DFT results

Mn4FeNiB4 (manganese iron nickel boride) (C2/m, #12), keeping the W4FeNiB4 lattice by PBEsol => density of states within about 0.2 eV of the Fermi energy 0.639 states/eV per atom, spin polarization near the Fermi level -8.59 %, largest local magnetic moment (spin contribution) 2.369 μ_B
marcasite-type RuSb2 by PET-MAD-S 1.6 (machine-learned potential) => enthalpy of formation -0.3 eV/atom [experimental value: formation enthalpy -50.39 kJ/mol (powder, high-temperature direct synthesis calorimetry)]
Bi2O10Se3 (C2/c, #15), biaxially strained by -3.6% in the (001) plane by PBE => cell length a 15.59 Å, unit-cell parameter b 7.598 Å, lattice parameter c 8.208 Å, density 5.985 g/cm3, avg. NN distance r_NN 1.791 Å, distance from bismuth to the closest atom in its first coordination shell 2.264 Å [experimental value: Bi2O10Se3 (C2/c): b = 7.438 Å (single crystal, 173 K, single-crystal X-ray diffraction, on the paper's own axes)]
ordered SnSe1.25S0.75 (Cm, #8), [001] axis strained uniaxially by +4.5% by PBE+D3(BJ) => cell length a 13.02 Å, unit-cell parameter b 7.525 Å, lattice parameter c 6.217 Å, density 5.266 g/cm3, avg. NN distance r_NN 2.650 Å, distance from sulfur to the closest atom in its first coordination shell 2.601 Å
HgPbSe2 (mercury lead selenide) (P4/mmm, #123) by PET-MAD-S 1.6 (machine-learned potential) => C44 18.12 GPa, Hill-averaged Poisson ratio 0.302, aggregate compressional wave velocity V_P 3.102 km/s, isotropic aggregate V_S 1.651 km/s, θ_D from elastic constants 183.6 K
SnMoO5 (tin molybdenum oxide) (Amm2, #38), P = 10 GPa by PBEsol => cell length a 3.746 Å, unit-cell parameter b 3.727 Å, lattice parameter c 13.22 Å, density 5.301 g/cm3, avg. NN distance r_NN 1.867 Å, distance from tin to the closest atom in its first coordination shell 1.911 Å
ZrTa5C6 (zirconium tantalum carbide) (P-3m1, #164), [11-20] axis strained uniaxially by -1% by PBEsol => volume 11 Å3/atom
ordered AlAs0.5Sb0.5 (R3m, #160), biaxially strained by -2% in the (11-20) plane by PBE0 => theoretical direct band gap 1.671 eV